DFT results

Within r²SCAN+rVV10, cesium lutetium manganese selenide (CsLuMnSe₃) (space group No. 63) is found to have a largest atomic moment of 4.11 μB, a magnetisation of 0.00 T and a lead of parallel spins over the best other order of -80 meV per magnetic atom. Within r²SCAN+rVV10, Sr2FeSbO6 (space group Fm-3m) is found to have a largest atomic moment of 3.89 μB, a magnetisation of 0.00 T and a lead of parallel spins over the best other order of -73.4 meV per magnetic atom. Experiment gives Cr2TeO6 (P42/mnm) an ordered moment of 2.45 μB (powder, for Cr, 4.2 K, neutron diffraction). Cr₂TeO₆ (space group No. 18) was studied in r²SCAN+U, where its largest atomic moment equals 2.46 μB, its magnetisation equals 0.00 T and its lead of parallel spins over the best other order equals -13 meV per magnetic atom. europium protactinium oxide (EuPaO₄) (space group No. 141) was studied in r2SCAN meta-GGA (remark: the magnetic order is undecided), where its largest atomic moment equals 5.98 μB, its magnetisation equals 0.88 T and its lead of parallel spins over the best other order equals 0.0 meV per magnetic atom. NiMnTeO₆ (space group No. 149) was studied in r²SCAN+U, where its largest atomic moment equals 2.57 μB, its magnetisation equals 0.00 T and its lead of parallel spins over the best other order equals -4 meV per magnetic atom. Li2MnVF6 (space group R3) was studied in r²SCAN+U, where its largest atomic moment equals 4.23 μB, its magnetisation equals 0.21 T and its lead of parallel spins over the best other order equals -9 meV per magnetic atom. zinc nickel manganese oxide (ZnNiMn₃O₈) (space group No. 8) was studied in DFT (PBE), where its largest atomic moment equals 2.41 μB, its magnetisation equals 0.61 T and its lead of parallel spins over the best other order equals -87 meV per magnetic atom. La4Cr2O4I9 (space group C2/m) was studied in r²SCAN+U (remark: the magnetic order is undecided), where its largest atomic moment equals 3.56 μB, its magnetisation equals 0.00 T and its lead of parallel spins over the best other order equals 0.0 meV per magnetic atom. Within r2SCAN meta-GGA, magnesium nickel oxide (MgNi₂O₄) (space group No. 141) is found to have a largest atomic moment of 0.85 μB, a magnetisation of 0.34 T, a size of the spin polarisation at Fermi level of 100 % and a lead of parallel spins over the best other order of 4.9 meV per magnetic atom. Within r2SCAN meta-GGA, Na₄Mn₂P₂O (space group No. 107) is found to have a largest atomic moment of 3.77 μB, a magnetisation of 0.00 T and a lead of parallel spins over the best other order of -541 meV per magnetic atom. KLiNi2O4 (space group C2/m) was studied in r2SCAN meta-GGA (remark: the magnetic order is undecided), where its largest atomic moment equals 0.83 μB, its magnetisation equals 0.29 T and its lead of parallel spins over the best other order equals 0.0 meV per magnetic atom. Within r²SCAN+U, uranium oxide (U₁₆O₃₁) (space group No. 217) (remark: the magnetic order is undecided) is found to have a largest atomic moment of 1.81 μB, a magnetisation of 0.60 T and a size of the spin polarisation at Fermi level of 100 %. sodium iron palladium oxide (NaFePd₂O₆) (space group No. 12) was studied in r²SCAN+U, where its largest atomic moment equals 3.98 μB, its magnetisation equals 0.00 T and its lead of parallel spins over the best other order equals -5.7 meV per magnetic atom. Within r²SCAN+rVV10, CaMg2Mn6P6 (space group P-3m1) is found to have a largest atomic moment of 3.80 μB, a magnetisation of 0.00 T and a lead of parallel spins over the best other order of -432 meV per magnetic atom. Cr4O5(OH)3 (space group Cm) was studied in r²SCAN+U (remark: the magnetic order is undecided), where its largest atomic moment equals 2.42 μB and its lead of parallel spins over the best other order equals 3.2 meV per magnetic atom. potassium titanium fluoride (KTi₂F₇) (space group No. 10) was studied in r²SCAN+U, where its largest atomic moment equals 0.73 μB, its magnetisation equals 0.00 T and its lead of parallel spins over the best other order equals -13 meV per magnetic atom. nickel iron sulfide (NiFe₄S₄) (space group No. 63) was studied in r²SCAN+rVV10, where its largest atomic moment equals 2.87 μB, its magnetisation equals 0.25 T, its size of the spin polarisation at Fermi level equals 19 % and its lead of parallel spins over the best other order equals -143 meV per magnetic atom. Within r2SCAN meta-GGA, dysprosium cobalt gallium selenide (Dy₃CoGaSe₇) (space group No. 173) (remark: 4f moments left out) is found to have a largest atomic moment of 2.41 μB, a magnetisation of 0.00 T and a lead of parallel spins over the best other order of -2 meV per magnetic atom. Within r²SCAN+rVV10, cesium beryllium cobalt telluride (Cs₂BeCo₂Te₄) (space group No. 134) is found to have a largest atomic moment of 2.21 μB, a magnetisation of 0.00 T and a lead of parallel spins over the best other order of -137 meV per magnetic atom. Within r²SCAN+U, BaCrSi4O10 (space group P4/ncc) (remark: the magnetic order is undecided) is found to have a largest atomic moment of 3.01 μB, a magnetisation of 0.00 T and a lead of parallel spins over the best other order of 0.0 meV per magnetic atom. Within r2SCAN meta-GGA, lithium nickel chloride (Li₆NiCl₈) (space group No. 225) is found to have a largest atomic moment of 1.61 μB, a magnetisation of 0.00 T and a lead of parallel spins over the best other order of -3 meV per magnetic atom. Within r2SCAN meta-GGA, Ag4Cu4O7 (space group I-4m2) is found to have a largest atomic moment of 0.59 μB, a magnetisation of 0.12 T, a size of the spin polarisation at Fermi level of 14 % and a lead of parallel spins over the best other order of 9 meV per magnetic atom. lithium manganese iodide (Li₂MnI₄) (space group No. 65) was studied in r²SCAN+rVV10, where its largest atomic moment equals 4.55 μB, its magnetisation equals 0.00 T and its lead of parallel spins over the best other order equals -3 meV per magnetic atom. Within r2SCAN meta-GGA, copper iron oxide (Cu₂FeO₄) (space group No. 227) is found to have a largest atomic moment of 3.45 μB, a magnetisation of 0.33 T, a size of the spin polarisation at Fermi level of 100 % and a lead of parallel spins over the best other order of 107 meV per magnetic atom. Within r2SCAN meta-GGA, Ti2Cu3 (space group P4/nmm) is found to have a largest atomic moment of 0.42 μB, a magnetisation of 0.00 T, a size of the spin polarisation at Fermi level of 0.0 % and a lead of parallel spins over the best other order of -7 meV per magnetic atom. Experiment gives MnFeAs (P4/nmm) an ordered moment of 3.6 μB (tetragonal, for Mn, 290 K). Within r2SCAN meta-GGA, tetragonal MnFeAs (remark: the magnetic order is undecided) is found to have a largest atomic moment of 3.85 μB, a magnetisation of 0.74 T, a size of the spin polarisation at Fermi level of 54 % and a lead of parallel spins over the best other order of -117.4 meV per magnetic atom. Ra3CoO5 (space group I4/mcm) was studied in r²SCAN+U, where its largest atomic moment equals 2.95 μB, its magnetisation equals 0.00 T and its lead of parallel spins over the best other order equals -1 meV per magnetic atom. GdSeS (space group No. 64) was studied in r²SCAN+D3, where its largest atomic moment equals 6.96 μB, its magnetisation equals 0.00 T and its lead of parallel spins over the best other order equals -1 meV per magnetic atom. Within r²SCAN+U, Li3Fe3Mo2O12 (space group I-4m2) (remark: the magnetic order is undecided) is found to have a largest atomic moment of 3.95 μB, a magnetisation of 0.26 T, a size of the spin polarisation at Fermi level of 22 % and a lead of parallel spins over the best other order of -22 meV per magnetic atom. Within r²SCAN+U, Li2CuFeO4 (space group P21/m) is found to have a largest atomic moment of 3.95 μB, a magnetisation of 0.50 T and a lead of parallel spins over the best other order of -70 meV per magnetic atom. potassium nickel palladium fluoride (K₂NiPdF₆) (space group No. 87) was studied in DFT (PBE), where its largest atomic moment equals 1.39 μB and its magnetisation equals 0.00 T. MoPoCl2 (space group Cm) was studied in r²SCAN+U+rVV10, where its largest atomic moment equals 2.24 μB, its magnetisation equals 0.00 T and its lead of parallel spins over the best other order equals -48.4 meV per magnetic atom.